Computed values

| compound | symmetry | case | theory | remark | highest optical phonon frequency at Γ [1/cm] | lab value |
|---|---|---|---|---|---|---|
| In2Ga3AlN6 | P3m1 | - | PET-OMat-S (machine-learned potential) | without LO-TO splitting | 611 | - |
| orthorhombic MgAs2O6 | Cmmm | - | MACE-MPA-0 (machine-learned potential) | without LO-TO splitting | 764 | - |
| 1T-PdTe2 | - | shear strain of +2.25% between the [1-100] and [0001] directions | DFT-PBEsol | without LO-TO splitting | 186 | - |
| cubic LaSnRuTiO6 | F-43m | - | SevenNet-0 (machine-learned potential) | without LO-TO splitting | 738 | - |
| rhombohedral Al2NP | R3m | - | DFT (LDA) | without LO-TO splitting | 655 | - |
| MoP | P-6m2 | +3.38% shear strain between [1-100] and [11-20] | DFT-PBE | without LO-TO splitting | 400 | unstrained MoP (P-6m2): highest zone-centre phonon = 409 cm⁻¹ (single crystal, Raman at room temperature) |
| In2PAs | P-4m2 | - | DFT-PBE | without LO-TO splitting | 284 | - |
| tetragonal CaLaAlO4 | I4mm | - | MACE-MPA-0 (machine-learned potential) | without LO-TO splitting | 679 | - |
| rutile GeO2 | P42/mnm | - | DFT-PBEsol | without LO-TO splitting | 817 | highest zone-centre phonon = 870 cm⁻¹ (rutile, B2g Raman) |
| HfVNb2N4 | Pmm2 | - | MACE-MPA-0 (machine-learned potential) | without LO-TO splitting | 574 | - |
| WMoO6 | P4mm | at 4.5 GPa | MACE-MPA-0 (machine-learned potential) | without LO-TO splitting | 997 | - |
| monoclinic ordered Ge0.375Si0.625 | Cm | +1.5% [100] uniaxial strain, lateral dimensions fixed | PET-OMat-S (machine-learned potential) | without LO-TO splitting | 474 | - |
| orthorhombic Ru3IrO8 | Cmmm | - | GFN1-xTB (tight binding) | without LO-TO splitting | 566 | - |
| orthorhombic SnGeSeTe | Pmm2 | (001) biaxial strain, ε = +1.5% | PET-MAD-S 1.6 (machine-learned potential) | without LO-TO splitting | 166 | - |
| WCo2Al | P4/mmm | on the lattice of NbCo2Al | DFT-PBE | without LO-TO splitting | 321 | - |
| PbFCl-type ZrOS | - | -2% axial strain in the [110] direction | DFT-PBE | without LO-TO splitting | 579 | - |
| MoSSe | P63mc | +2.4% biaxial strain in the (0001) plane | rev-vdW-DF2 | without LO-TO splitting | 417 | MoSSe (Janus 2H-type monolayer, P3m1): highest zone-centre phonon = 444 cm⁻¹ (monolayer, 10 K, Raman) |
| Cu4SnAs4 | P-43m | - | PET-MAD-S 1.6 (machine-learned potential) | without LO-TO splitting | 263 | - |
| Ca2OI2 | Cmmm | - | DFT-PBEsol | without LO-TO splitting | 363 | - |
| trigonal CdHgZnTe3 | P3m1 | - | Stillinger-Weber (force field) | without LO-TO splitting | 264 | - |
| rhombohedral GaAlO3 | R3m | - | MACE-MPA-0 (machine-learned potential) | without LO-TO splitting | 731 | - |
| Ba3ZnP2S | P4/mmm | at 1 GPa | PET-MAD-S 1.6 (machine-learned potential) | without LO-TO splitting | 419 | - |
| orthorhombic ordered Si0.5Ge0.5 | Imm2 | - | DFT-PBEsol | without LO-TO splitting | 480 | Si0.5Ge0.5 (diamond-type random alloy, Fd-3m): highest zone-centre phonon = 490 cm⁻¹ (film, 300 K, Raman scattering) |
| rhombohedral Na2TaNbO6 | R3 | (0001) biaxial strain, ε = -1.5% | DFT-PBE | without LO-TO splitting | 780 | - |